DFT results

Compound & Space group & System & lab value & Method & Remark & Result \\
\hline
Zn2Ga2O5 & R3m & - & - & r2SCAN+D4 & - & volume per atom 10.8 Å³/atom \\
Ba4H4At3I & I4mm & - & - & DD-RSH-CAM & - & calculated direct gap Eg,dir 4.300 eV \\
Si4GeSn3 & R3m & - & - & PBEsol & - & formation energy per atom 0.16 eV/atom \\
HfTi3C4 & Pm-3m & - & - & PBEsol & - & electron-phonon resistivity at 300 K 15.5 μΩ-cm \\
lithium phosphate & I-42m & - & Li3PO4 (γ, Pnma): band gap = 8.0 eV (single crystal) & HSE06 & - & calculated direct gap Eg,dir 8.560 eV \\
V2CoSi2 & Immm & - & - & mBEEF & doubtful: it includes the strain energy of another functional's geometry & formation energy per atom -0.43 eV/atom \\
InAl4Sb3As2 & R3m & - & - & PBEsol & - & electron effective mass 0.09 m_e \\
Y2C3N6 & C2/m & - & - & HSE06 & - & calculated direct gap Eg,dir 3.798 eV \\
BaMgBiBr & R-3m & - & - & PBEsol & - & hole effective mass (harmonic mean over directions) 0.325 m_e; arithmetic mean of the Voigt and Reuss shear moduli 15.76 GPa; modulus of elasticity (Hill average) 40.31 GPa; elastic modulus C11 52.49 GPa; elastic modulus C12 22.95 GPa \\
NbAg4 & I4/m & -3% biaxial strain in the (001) plane, other dimensions held & - & PBEsol & - & lowest ω_opt(Γ) (< 0 if imaginary) 132.9 cm^-1 \\
Cs2AgIrCl6 & Fm-3m & - & - & MACE-MPA-0 (machine-learned potential) & - & arithmetic mean of the Voigt and Reuss shear moduli 12.13 GPa; modulus of elasticity (Hill average) 30.72 GPa; elastic modulus C11 38.01 GPa; elastic modulus C12 13.85 GPa; elastic modulus C44 12.16 GPa; Hill-averaged Poisson ratio 0.266 \\
Li3Nb2VCo3Al3 & Imm2 & - & - & revPBE0 & - & calculated electronic band gap 1.55 eV \\
Fe2Co & P-3m1 & (0001) biaxial strain, ε = -1.5% & - & HSE06 & - & calculated electronic band gap 0.00 eV \\
CaCu2S2 & P-3m1 & - & - & HSE06 & - & volume per atom 17.5 Å³/atom \\
Cu2GaAlTe4 & I-4 & - & Cu2GaAlTe4 (alloy, I-42d): band gap = 1.65 eV (film, optical absorption) & r2SCAN+D4 & - & calculated direct gap Eg,dir 1.061 eV \\
LaTe2 & C2/m & +1.5% uniaxial strain along [100], other dimensions held & - & PBEsol & doubtful & average ε∞ 13.89; static refractive index n(0) averaged over directions 3.727 \\
TaCoNi & Imma & - & - & r2SCAN & - & volume per atom 12.5 Å³/atom \\
SrPtO3 & Cmcm & - & - & GW (G0W0@HSE06) & - & calculated electronic band gap 3.25 eV \\
NbF4 & I4/mmm & -2% uniaxial strain along [100] & - & HSE06 & - & density of electronic states g(E) within roughly 0.2 eV on either side of the Fermi level 0.228 states/eV per atom \\
Mo3Co3Al2 & R32 & - & - & r2SCAN & - & calculated electronic band gap 0.00 eV \\
ZrVAs2 & P63mc & - & - & SevenNet-l3i5 (machine-learned potential) & not the ground state; without LO-TO splitting & highest optical phonon frequency at Γ 213 cm^-1 \\
KCO2H & Cmcm & - & - & vdW-DF-cx & - & calculated direct gap Eg,dir 4.320 eV \\
CaAg2GeS4 & I222 & +0.75% uniaxial deformation along [100] & - & MS0 & - & ΔE vs. the undeformed cell 0.317 meV/atom; applied uniaxial stress (σ > 0 for tension) 0.548 GPa \\
W3Mo2Ru & P4/mmm & - & - & PET-OMAD-S (machine-learned potential) & - & formation energy per atom 0.10 eV/atom \\
Te2O3F2 & P-1 & (001) biaxial strain, ε = +1% & Te2O3F2 (P-1): a = 5.153, b = 6.257, c = 6.888 Å (single crystal, single-crystal X-ray diffraction, on the paper's own axes) & r2SCAN+D3(BJ) & - & unit-cell parameter a 5.160 Å; b-axis lattice constant 6.304 Å; lattice constant c 6.827 Å; calculated density 5.537 g/cm^3; mean nearest-neighbor separation 1.915 Å; minimum first-shell distance around O 1.884 Å \\
In2Ga2PAs3 & R3m & under an applied pressure of 4 GPa & - & PBEsol & - & volume per atom 23.4 Å³/atom \\
HfTiMoCo & P4mm & - & - & LDA & - & formation energy per atom -0.26 eV/atom \\
K2CaCl4 & C2/m & - & - & r2SCAN & - & calculated direct gap Eg,dir 5.846 eV \\
CsAlS2 & C2/c & - & - & r2SCAN+SOC & - & calculated direct gap Eg,dir 4.102 eV \\
Ni2Pt & P-3m1 & - & - & SOGGA11 & - & net magnetic moment μ 0.56 Bohr magnetons per atom \\
Mg3RhCu2 & P4/mmm & - & - & PBEsol & - & calculated density 5.606 g/cm^3; mean nearest-neighbor separation 2.680 Å; unit-cell parameter a 3.120 Å; lattice constant c 9.218 Å; average distance from the Cu site to its 14 nearest neighbors 2.878 Å \\
ZrCuGe & P4/nmm & - & - & r2SCAN & - & 300 K lattice-scattering resistivity in the basal plane 13.43 μΩ-cm; c-axis ρe-ph at room temperature 17.24 μΩ-cm; electron-phonon coupling constant λ 0.260; average distance an electron travels between collisions at room temperature 10.86 nm \\